r2SCAN+rVV10 run on K2Zn (space group Pnma) finished: V/N = 51.6 Å^3/atom
DFT (r2SCAN) run on Ir2WLi (space group R3m, No. 160) finished: V/N = 14.5 Å^3/atom
DFT (r2SCAN) run on Be4CuSc (space group P6/mmm, No. 191) finished: V/N = 11.0 Å^3/atom
optB86b-vdW run on GaTeI (space group Pnnm, No. 58) finished: V/N = 34.5 Å^3/atom
r2SCAN+rVV10 run on monoclinic Li2SO4 finished: V/N = 11.4 Å^3/atom; vs experiment: volume = 11.70 Å³/atom (diffraction)
DFT (r2SCAN) run on GaRbH4 (space group F-43m, No. 216) finished: V/N = 17.9 Å^3/atom
r2SCAN+rVV10 run on BaTe (space group Pm-3m) finished: V/N = 37.3 Å^3/atom; vs experiment: BaTe (Fm-3m): volume = 42.62 Å³/atom (diffraction)
r2SCAN+rVV10 run on PdP4S5 (space group Cm, No. 8) finished: V/N = 23.7 Å^3/atom
r2SCAN+D4 run on Cd3Te3O8Cl2 (space group P2_12_12, No. 18) finished: V/N = 16.2 Å^3/atom
DFT (r2SCAN) run on NbSeS (space group Cm, No. 8) finished: V/N = 21.8 Å^3/atom
r2SCAN+rVV10 run on HfSc2Se4 (space group P2_1/m, No. 11) finished: V/N = 22.1 Å^3/atom
DFT (r2SCAN) run on Mg2SrGe2 (space group I4/mmm, No. 139) finished: V/N = 23.4 Å^3/atom
DFT (r2SCAN) run on NaCl-type ThC finished: V/N = 19.3 Å^3/atom
DFT (r2SCAN) run on PdSr (space group Pm-3m, No. 221) finished: V/N = 25.4 Å^3/atom
r2SCAN+rVV10 run on Heusler AlZrPd2 (space group Fm-3m, No. 225) finished: V/N = 16.4 Å^3/atom
r2SCAN+U run on LiNi2FeO6 (space group R-3) finished: V/N = 10.4 Å^3/atom
DFT (r2SCAN) run on Rh2P (space group Fm-3m, No. 225) finished: V/N = 13.9 Å^3/atom; vs experiment: volume = 13.85 Å³/atom (diffraction)
DFT (r2SCAN) run on AlLuC (space group Cmcm, No. 63) finished: V/N = 15.3 Å^3/atom
DFT (r2SCAN) run on WGeSi (space group P4/nmm) finished: V/N = 15.0 Å^3/atom
DFT (PBE) run on Ni2PdSi (space group I4/mcm) finished: V/N = 12.2 Å^3/atom
DFT (r2SCAN) run on ordered Sr1.5Ca1.5PCl3 (space group I2_13, No. 199) finished: V/N = 28.7 Å^3/atom
hybrid DFT (HSE06) run on NaGeN (space group P63mc) finished: V/N = 14.2 Å^3/atom
DFT (r2SCAN) run on ReSi (space group P213) finished: V/N = 13.6 Å^3/atom; vs experiment: volume = 13.61 Å³/atom (diffraction)
DFT (r2SCAN) run on Ni3B (space group Pnma) finished: V/N = 9.2 Å^3/atom; vs experiment: volume = 9.48 Å³/atom (293 K, diffraction)